Simulation summary

HSE06 run on CrSiTe3, sheet finished: largest spin moment on one atom = 3.451 μB
HSEsol run on NiSnBr6 (R3), 2D form, 2 monolayers finished: largest spin moment on one atom = 1.578 μB
HSE06 run on Mo3CrN4 (P-6m2), Mn substitutional on Cr (Mn_Cr), sublattice concentration 1/4 finished: largest spin moment on one atom = 3.426 μB
PBE run on ScGaAl2O6 (R3), neutral missing Sc atom (v_Sc), 40 atoms/cell finished: largest spin moment on one atom = 0.428 μB
r2SCAN run on zinc-blende cadmium telluride, neutral antisite Cd on the Te sublattice (Cd_Te), 32 atoms/cell finished: largest spin moment on one atom = 0.145 μB
r2SCAN run on CdCl2-type nickel chloride, -4.5% biaxial strain in the (0001) plane finished: largest spin moment on one atom = 1.576 μB; vs experiment: unstrained NiCl2 (R-3m): ordered moment 2.11 μB (for Ni)
PBE run on MnHgSSe (P3m1) finished: largest spin moment on one atom = 4.713 μB
HSE06+D3(BJ)-ATM run on Hf3ZrTi2N6 (P-1), vanadium substitutional on Ti, sublattice concentration 1/4 finished: largest spin moment on one atom = 1.919 μB
LDA run on Ge7Si (P3m1), neutral Ge vacancy (site 2 of 7), 32-atom cell finished: largest spin moment on one atom = 0.000 μB
r2SCAN run on NiCu (P-6m2) (remark: doubtful) finished: largest spin moment on one atom = 0.299 μB
PBEsol run on nickel gallium sulfide (C2/m) finished: largest spin moment on one atom = 1.124 μB
r2SCAN run on CaFe2Si4O12 (C2) (remark: not the ground state) finished: largest spin moment on one atom = 3.986 μB
rVV10 run on V2Cl2FBr3, 2D form finished: largest spin moment on one atom = 1.884 μB
PBE run on CeNiAs (P63/mmc) finished: largest spin moment on one atom = 0.631 μB
PBE run on AuCrO2(11-20) slab (R-3m), 9.1 Å thick film finished: largest spin moment on one atom = 2.708 μB
TPSS run on BaMn2Sb2 (I4/mmm) finished: largest spin moment on one atom = 3.597 μB; vs experiment: ordered moment 3.83 μB (for Mn, at 6 K, by neutron diffraction, on a single crystal)